Calculated properties

* MgCoAs(110) slab (space group Pnma), 10.1 Å slab: r2SCAN+rVV10 (remark: doubtful) D(E) averaged from about 0.2 eV below to about 0.2 eV above E_F 0.359 states/eV per atom, electron spin polarization in an energy window around E_F 1.39 %, maximum atom-resolved spin moment 1.592 μ_B
* YP₅(001) slab (space group P2₁/m), 15.5 Å slab: r2SCAN average nearest-neighbor distance ⟨d_NN⟩ 2.286 Å, separation of the film's two opposite outermost atomic planes 13.85 Å, shortest interatomic distance 2.135 Å
* M'-YTaO4 (space group P2/c), Au substituting for Ta, 1 in 4: GW (G0W0@r2SCAN) computed largest E_g near the Fermi energy 3.761 eV, computed energy separation between the highest filled and lowest empty states 3.761 eV; vs measured: YTaO4 (P2/c): optical gap 5.1 eV (at an unstated temperature, from absorption and luminescence, on a powder)
* Ti₈In(001) slab (space group I4/mmm), 3.9 Å slab: vdW-DF-C09 D(E) averaged from about 0.2 eV below to about 0.2 eV above E_F 1.118 states/eV per atom
* TiRu₃O₈ (space group P2/m), V_O⁰ defect (site 2 of 4), 48-atom supercell, referenced to the pure elements: HSE06 (remark: doubtful: it includes the strain energy of another functional's geometry) formation energy E_f 2.49 eV
* SrMg₅Y₄ (space group P4/mmm): AM05 D(E) averaged from about 0.4 eV below to about 0.4 eV above E_F 1.017 states/eV per atom
* CaLa₂Se₄ (space group P2/m), Ag_Ca defect, 1-in-4 replacement: r2SCAN unit-cell edge length a 7.045 Å, length of lattice vector b 4.401 Å, unit cell dimension c 7.532 Å, average distance from the dopant site to its 6 nearest neighbors 3.090 Å, relative change in volume per atom -1.238 %
* LaRuSn3 (space group I4mm): rev-vdW-DF2 D(E) averaged from about 0.4 eV below to about 0.4 eV above E_F 0.425 states/eV per atom
* Cu₂NiSnO₄ (space group P2/m), V_Ni⁰ defect, calculated in a cell of 32 atoms: N12 total magnetic moment per cell 4.001 μ_B, maximum atom-resolved spin moment 1.371 μ_B
* Ta₃WMo₈ (space group Immm): r2SCAN+rVV10 (remark: doubtful: it includes the strain energy of another functional's geometry) E_f -0.14 eV/atom
* GaAl₃P₃Sb (space group P3m1), V_Ga⁰ defect, calculated in a cell of 32 atoms: optB86b-vdW (remark: doubtful: the moment doesn't fit the electron count, so bands are partly filled on this k-mesh) total magnetic moment per cell 0.877 μ_B, maximum atom-resolved spin moment 0.209 μ_B
* Ga₃PAsSb (space group Cm): r2SCANh computed largest E_g near the Fermi energy 0.566 eV, computed energy separation between the highest filled and lowest empty states 0.566 eV
* chalcopyrite CdGeAs₂, Mo_Cd defect, 1-in-8 replacement: PBEsol energy of substitution 1.97 eV
* Rh₄CuAl₅(101) slab (space group P4/mmm), 11.6 Å slab: optB88-vdW vacuum work function 3.93 eV
* Ba4Sn11Ge (space group Imm2): r2SCAN D(E) averaged from about 0.4 eV below to about 0.4 eV above E_F 0.454 states/eV per atom, Voigt–Reuss–Hill shear modulus 24.02 GPa, aggregate Young's modulus Y (VRH) 59.79 GPa, mixing enthalpy with respect to I4/mmm BaGe₃ and I4/mmm BaSn₃ 4.813 meV atom⁻¹, Poisson's ratio (Voigt–Reuss–Hill average) 0.245, longitudinal sound speed in the polycrystalline material 3.327 km/s
* Li₄OsH₆ (space group R3̄c): HSE06 computed largest E_g near the Fermi energy 4.017 eV, computed energy separation between the highest filled and lowest empty states 4.017 eV